Simulation summary

tetragonal ordered In0.5Al0.5P [No. 115] / GLLB-SC / directionally averaged hole effective mass (harmonic mean): 0.302 m₀
C16 Zr2Ni, using the Zr2Si cell parameters / DFT (r2SCAN) / D(E) averaged from about 0.2 eV below to about 0.2 eV above EF: 1.024 states/eV per atom / direction-averaged Drude plasma frequency: 2.696 eV / basal-plane Drude plasma energy ħω_p: 2.804 eV / Drude plasma energy ħω_p along the c axis: 2.465 eV / bulk resistivity × MFP, directional mean: 17.38 10⁻¹⁶ Ω m² / basal-plane ρλ: 16.99 10⁻¹⁶ Ω m²
trigonal InAl2N3 [No. 156], under biaxial strain of +3% in the (0001) plane / DFT-PBEsol / G_VRH: 82.63 GPa / isotropic Young's modulus in the Voigt–Reuss–Hill (VRH) scheme: 208.0 GPa / c11: 263.9 GPa / c12: 76.22 GPa / c13: 72.47 GPa
trigonal SrGaSiH [No. 156] / DFT-PBEsol / c33: 66.36 GPa / c44: 44.63 GPa / Poisson's ratio from the Hill-averaged bulk and shear moduli: 0.180 / polycrystalline longitudinal sound velocity: 5.211 km/s / shear sound speed (polycrystalline): 3.256 km/s / Debye characteristic temperature from elastic data: 407.3 K
tetragonal Ti2CuAl [No. 123] / PET-OMat-S (machine-learned potential) / B0: 115 GPa
trigonal ZrSiC2 [No. 156] / MACE-MPA-0 (machine-learned potential) (remark: without LO-TO splitting) / top zone-centre optical mode: 650 cm-1
hexagonal nickel monoselenide / DFT-PBEsol (remark: doubtful: the k-mesh, or the interpolation on it, may be too coarse) / resistivity ρ at 300 K: 25 μΩ cm
zinc-blende CdTe [F-43m], +3% uniaxial strain along [001] / PBE0@PBE / computed lowest direct bandgap: 2.083 eV [observed: unstrained CdTe (zincblende, F-43m): band gap = 1.49 eV (298 K, direct)]
tetragonal Zr2TaWN2 [No. 99] / DFT-PBEsol (remark: without LO-TO splitting) / top zone-centre optical mode: 529 cm-1
cubic ordered Cs0.25K0.75F [No. 221] / WC (remark: doubtful) / directionally averaged hole effective mass (harmonic mean): 1.322 m₀
L12 HfRh3, under biaxial strain of -1.2% in the (001) plane / DFT-PBEsol / resistivity ρ at 300 K: 11 μΩ cm
3R-calcium disilicide [No. 166] / DFT-PBEsol / unit-cell parameter a: 3.811 Å / cell length c: 15.68 Å / mass per unit volume: 2.430 g cm⁻³ / ⟨dNN⟩: 2.624 Å [observed: a = 3.825, c = 15.882 Å (3-layer polytype, powder X-ray diffraction); CaSi2 (C12, R-3m): density = 2.5 g/cm³]